First-principles data

Crystal & Space group & Case & Method & Remark & Mean electron mass [electron masses] & expt. \\
\hline
monoclinic C10H4N4S4 & No. 14 & P = 6 GPa & r2SCAN+D3(BJ) & - & 2.14 & - \\
orthorhombic H3GaNF3 & No. 39 & +0.75% (010) biaxial strain & WC & - & 0.56 & - \\
tetragonal Bi2O2Se & No. 139 & +0.75% [100] uniaxial strain & OFR2 & doubtful: the result may have an error that comes from the set-up or the analysis & 0.17 & unstrained Bi2O2Se (body-centred tetragonal, I4/mmm): electron mass = 0.14 m_e (single crystal, in the basal plane, 10 K, ARPES) \\
hexagonal LiIO3 & No. 173 & - & DFT-PBEsol & - & 0.75 & - \\